Computed values

| compound | symmetry | system | expt. | theory | remark | result |
|---|---|---|---|---|---|---|
| hcp argon | - | - | Ar (solid, Fm-3m): electron mass 0.45 m_e (from Wannier series of methyl iodide impurity, impurity absorption spectra) | rVV10 | - | electron effective mass m* 0.54 m_e |
| Ga2Al4N3P3 | P3m1 | - | - | r2SCAN+SOC | - | cell volume per atom 15 A^3/atom |
| TaLaN2O | Fmmm | - | - | r2SCAN | - | electron effective mass m* 0.38 m_e |
| C4H10N2O4 | P212121 | - | - | r2SCAN+D3(BJ) | without LO-TO splitting | highest optical phonon frequency at Γ 3587 cm^-1 |
| Ti3HfSiC2 | Cmcm | - | - | HSE06 | - | calculated electronic band gap 0.0 eV |
| Ni2PtPdHf4Si4 | Pm | - | - | AM05 | - | electron effective mass m* 0.81 m_e |
| L12 Pt3In | Pm-3m | +1.6% uniaxial strain along [110], other dimensions held | unstrained Pt3In (Cu3Au type, Pm-3m): band gap 0 eV (a metal, no gap) | LDA | - | calculated electronic band gap 0.0 eV |
| WNb2TaC4 | R-3m | R-3m chemical order, 40% hetero-pairs | - | HSE06 | doubtful: it includes the strain energy of another functional's geometry | configurational energy relative to the ordered R3m structure containing 20% unlike pairs -2.381 meV per atom |
| Cu4ZnCdSi2S4Se4 | P1 | -0.5% uniaxial strain along [010] | - | r2SCAN | - | a-axis lattice constant 6.570 Å; b 6.598 Å; lattice parameter c 7.768 Å; density ρ 4.832 g/cm³; average nearest-neighbor distance 2.257 Å; smallest first-neighbour distance of sulfur 2.137 Å |
| MnCuRbTe2 | I-4m2 | - | - | MS-PBEl | - | electron effective mass m* 1.27 m_e |
| Ru (ruthenium metal) | - | +1.6% (0001) biaxial strain | unstrained Ru (P63/mmc): volume 13.55 Å³/atom (diffraction) | GFN1-xTB (tight binding) | - | cell volume per atom 14 A^3/atom |
| rhombohedral lanthanum gallium oxide | - | [0001], [1-100] shear strain component = +5.4% | - | OFR2 | - | hole conductivity effective mass (directional harmonic mean) 1.293 m_e; energy relative to the unstrained structure 8.756 meV per atom; shear stress component 4.293 GPa |